Computed values

compound & symmetry & method & remark & formation energy [eV per atom] & measured \\
\hline
cubic Eu$_3$S$_4$ & I-43d, #220 & PBE & - & -2.0 & - \\
A15 V$_3$Sn & - & AM05 & - & -0.1 & formation enthalpy = -66.9 kJ/mol (cubic, 298 K) \\
monoclinic K$_2$SiO$_3$ & P2$_1$/c, #14 & PBE & it relaxed far from the starting structure & -2.3 & K2SiO3 (orthorhombic): formation enthalpy = -1542 kJ/mol \\
tetragonal UB$_4$ & P4/mbm, #127 & r²SCAN+D4 & - & -0.6 & formation enthalpy = -0.50909 eV/atom (298 K) \\
C15 MgCu$_2$ & - & PET-OMat (a learned potential that was trained on PBE), at its own relaxed structure and not DFT's & - & -0.1 & formation enthalpy = -35 kJ/mol (by solution calorimetry in liquid aluminium) \\
AlBr3 & P21/c & r2SCAN & - & -1.3 & formation enthalpy = -123.4 kcal/mol, or -1.338 eV/atom (298 K) \\
triclinic Tl$_4$Ta$_2$S$_{11}$ & P-1, #2 & optB86b-vdW & - & -0.6 & - \\
MnP-type NiSi & Pnma, #62 & r2SCAN & - & -0.5 & formation enthalpy = -20.6 kcal/mol, or -0.447 eV/atom (298 K) \\